orthorhombic In₃Ga₅P₅As₃ (Pmm2), neutral As-on-In antisite defect (As_{In}) (next to 4 P), 32-atom cell; r2SCAN+D3(BJ); theoretical largest gap near E_F: 0.395 eV; theoretical HOMO-LUMO gap: 0.395 eV
LaScGa6 (P4/mmm), neutral N interstitial, 32-atom cell, from the pure elements; r2SCAN+SOC; defect formation energy: 0.26 eV
GdH2O2Cl (P21/m), neutral Gd vacancy, 24-atom cell; HSE06 hybrid DFT (remark: doubtful); theoretical largest gap near E_F: 2.645 eV
Ir3Si (I4/mcm), Mo substituting for Ir (12-fold site), 1 in 24; vdW-DF-cx; electronic DOS in a window of about ±0.4 eV centered on the Fermi energy: 0.640 states/eV per atom
tetragonal Ti₂VCN₂ (I4/mmm), neutral C vacancy defect (Va_{C}), 30-atom cell; PBEsol+DMFT; maximum long-time d-shell magnetic moment in the paramagnetic phase: 0.380 μ_B; instantaneous d-shell moment (maximum over sites): 1.827 μ_B
tetragonal Hf₅SnSb₂ (I4/mcm); SevenNet-l3i5 (machine-learned potential); second-order elastic constant C44: 26.59 GPa; Hill-averaged Poisson ratio: 0.371; longitudinal sound speed in the polycrystalline material: 3.731 km s⁻¹; v_t (polycrystal): 1.691 km s⁻¹; Debye temperature (elastic): 203.2 K
Sc4ZrPd5 (P4/mmm), (110) surface, 9.1 Å film; rev-vdW-DF2; electronic DOS in a window of about ±0.2 eV centered on the Fermi energy: 0.763 states/eV per atom
tetragonal Ti₂Ru₃IrAl₂ (P4/mmm), neutral Ti-on-Ru antisite defect (Ti_{Ru}) (next to 8 Ti), 32-atom cell; SCAN; electronic DOS in a window of about ±0.4 eV centered on the Fermi energy: 0.438 states/eV per atom
ZrTaW14 (Cmmm), neutral W vacancy (site 6 of 6), 32-atom cell, from the pure elements; r2SCAN meta-GGA; defect formation energy: 3.75 eV
tetragonal Ta₃Ni₂ (I4/mmm); DFT-LDA; electronic DOS in a window of about ±0.2 eV centered on the Fermi energy: 0.764 states/eV per atom
tetragonal TlHF₂ (I4/mcm); PET-MAD-S 1.6 (machine-learned potential) (remark: without LO-TO splitting); highest-frequency Γ mode without LO–TO splitting: 1451 cm^-1
TaNb5AsP5 (P1), Pb substituting for As, 1 in 4; MS0 (remark: doubtful: it includes the strain energy of another functional's geometry); energy of substitution: 3.44 eV
monoclinic Ta₄CrRh (P2/m); r2SCAN meta-GGA; lattice constant a: 4.452 Å; lattice constant b: 4.452 Å; lattice parameter c: 5.400 Å; calculated density: 14.97 g/cm^3; mean nearest-neighbor separation: 2.722 Å; average distance between Ta and its 8 nearest neighbours: 2.786 Å
Hf₂Ta₃, slab model of the (001) surface, about 9 Å thick ({433} on the underlying cubic axes); vdW-DF3-opt1; electronic DOS in a window of about ±0.2 eV centered on the Fermi energy: 1.190 states/eV per atom
trigonal CoAu₂Ga₂ (P3m1); HSE06 hybrid DFT; electronic DOS in a window of about ±0.4 eV centered on the Fermi energy: 0.255 states/eV per atom; near-E_F spin polarization: -10.84 %; highest spin magnetic moment among all atomic sites: 2.001 μ_B
hexagonal LiNbTe₂ (P6₃/mmc), neutral Te-on-Li antisite defect (Te_{Li}), 32-atom cell, from the pure elements; r2SCAN meta-GGA (remark: doubtful: it includes the strain energy of another functional's geometry); defect formation energy: 5.28 eV
rhombohedral Y₂Hf₂Ir₃ (R3̄m), (101̄1) face, 3.9 Å film; GGA-PBEsol; electronic DOS in a window of about ±0.2 eV centered on the Fermi energy: 0.920 states/eV per atom
orthorhombic Mn₃FeNi₁₂ (Cmmm), neutral Mn vacancy defect (v_{Mn}) (site 1 of 2), 32-atom cell; GGA-PBEsol; electronic DOS in a window of about ±0.4 eV centered on the Fermi energy: 1.130 states/eV per atom; near-E_F spin polarization: -3.22 %; total spin moment m_s of the cell: 34.28 μ_B; highest spin magnetic moment among all atomic sites: 3.128 μ_B
L12 AuCu3 (Pm-3m); PET-OMAD-S (machine-learned potential); volume: 12.8 A^3/atom; vs expt.: volume = 13.08 Å³/atom (diffraction)
orthorhombic Pb₃Ti₂SnO₉ (Pmm2), neutral Pb-on-Ti antisite defect (Pb_{Ti}), 30-atom cell, from the pure elements; GGA-PBEsol; defect formation energy: 7.69 eV
trigonal Cd₃Zn₃Se₂Te₄ (P3m1), substitutional Ga impurity at the Cd site (Ga_{Cd}) (site 1 of 3), 1 in 12; HSE06 hybrid DFT; energy of substitution: 1.11 eV
rhombohedral SrHfP₂ (R3m), (112̄0) face, 7.6 Å film; PET-MAD-S 1.6 (machine-learned potential); E_surf: 0.98 J m⁻²
Sc5Zn4Al (P4/mmm); r2SCAN meta-GGA; electronic DOS in a window of about ±0.2 eV centered on the Fermi energy: 0.703 states/eV per atom
trigonal B₃P₂As (P3m1), (112̄0) face, 8.1 Å film; HSE06 hybrid DFT; theoretical minimum direct energy gap: 1.613 eV
orthorhombic ScNiGa₂ (Cmcm), (001) face, 6.4 Å film; GGA-PBEsol; E_surf: 1.90 J m⁻²
monoclinic CaCdI₄ (C2/m), two-dimensional crystal, 2 layers; HSEsol; ionization potential: 7.25 eV
InSb3SeTe5 (R3m), Ga substituting for In, 1 in 4; HSE06+D3(BJ); electronic DOS in a window of about ±0.4 eV centered on the Fermi energy: 0.088 states/eV per atom
NbO-type molybdenum mononitride, substitutional F impurity at the N site (F_{N}), 1 in 12; rev-vdW-DF2; energy of substitution: -1.90 eV
monoclinic VHf₂NbC₄ (C2/m), (010) face, 4.7 Å film; HSE06 hybrid DFT; WF: 3.84 eV
trigonal TlMnAlF₆ (P312), neutral O interstitial defect (Oᵢ), 27-atom cell; GGA-PBEsol; total spin moment m_s of the cell: 13 μ_B; highest spin magnetic moment among all atomic sites: 4.303 μ_B
Ti3TaIn2 (P4/mmm); OFR2; electronic DOS in a window of about ±0.2 eV centered on the Fermi energy: 0.677 states/eV per atom
trigonal LiYbCu₂P₂ (P3̄m1), (101̄0) face, 3.4 Å film; r2SCAN meta-GGA (remark: doubtful); electronic DOS in a window of about ±0.2 eV centered on the Fermi energy: 1.027 states/eV per atom